| Compound | Space group | Case | Functional | Remark | Highest phonon wavenumber at q = 0 (without LO–TO splitting) [cm⁻¹] | lab value |
|---|---|---|---|---|---|---|
| cubic ScRhNiZn | F-43m | - | hybrid DFT (HSE06) | without LO-TO splitting | 254 | - |
| HfMoS3Te | P3m1 | at 2 GPa | r²SCAN+D3(BJ) | without LO-TO splitting | 443 | - |
| Co3PdGeSi3 | R3 | - | DFT (r2SCAN) | without LO-TO splitting | 396 | - |
| cubic Ca2PdAu | Fm-3m | +1% biaxial strain in the (110) plane | hybrid DFT (HSE06) | without LO-TO splitting | 209 | - |
| MgO | R3m | - | DFT (r2SCAN) | without LO-TO splitting | 673 | MgO (rocksalt, Fm-3m): highest zone-centre phonon = 401 cm⁻¹ (powder, IR absorption) |
| BaAgAl6 | P4/mmm | - | DFT-PBEsol | without LO-TO splitting | 376 | - |
| rhombohedral ordered SnSe0.25Te0.75 | R-3m | - | SevenNet-0 (machine-learned potential) | without LO-TO splitting | 146 | - |
| tetragonal LaYS2 | P4/mmm | - | hybrid DFT (HSE06) | without LO-TO splitting | 303 | - |
| orthorhombic In4AlP3Sb2 | Imm2 | at 6 GPa | SevenNet-0 (machine-learned potential) | without LO-TO splitting | 418 | - |
| SnSi5C6 | Pmm2 | - | GFN1-xTB (tight binding) | without LO-TO splitting | 873 | - |
| chalcopyrite CdSiAs2 | - | +4.5% shear strain between [110] and [001] | MACE-MPA-0 (machine-learned potential) | without LO-TO splitting | 345 | - |
| monoclinic CaSnSi2O7 | C2 | - | r²SCAN+D3(BJ) | without LO-TO splitting | 1030 | - |
| trigonal SrRhO6I | P312 | - | DFT-PBEsol | without LO-TO splitting | 654 | - |
| trigonal Mg2CdZnS4 | P3m1 | - | DFT-PBEsol | without LO-TO splitting | 391 | - |
| tetragonal Au2ZnGeTe4 | I-42m | - | DFT (r2SCAN) | without LO-TO splitting | 209 | - |
| NaICl2 | R-3m | - | DFT-PBEsol | without LO-TO splitting | 257 | - |
| monoclinic BClBrI | P21/m | at 3 GPa | r²SCAN+D3(BJ) | without LO-TO splitting | 887 | - |
| tetragonal GaAl4As4Sb | I-4m2 | - | DFT-PBEsol | without LO-TO splitting | 373 | - |
| monoclinic AgAu2TeSe3I | Cm | +3% uniaxial strain along [001] | PET-OMAD-S (machine-learned potential) | without LO-TO splitting | 215 | - |
| ZrTiV2N2 | Pm | - | PET-OMat-S (machine-learned potential) | without LO-TO splitting | 591 | - |
| hexagonal YCu3Al2 | P6/mmm | - | PET-OMat-S (machine-learned potential) | without LO-TO splitting | 344 | - |
| trigonal Ga4In2PSb5 | P3m1 | - | MACE-MPA-0 (machine-learned potential) | without LO-TO splitting | 328 | - |
| tetragonal VCuAl2 | P4/mmm | - | HISS | without LO-TO splitting | 392 | - |
| Zn5S3SeTe | R3m | +3% biaxial strain in the (10-10) plane | DFT (r2SCAN) | without LO-TO splitting | 315 | - |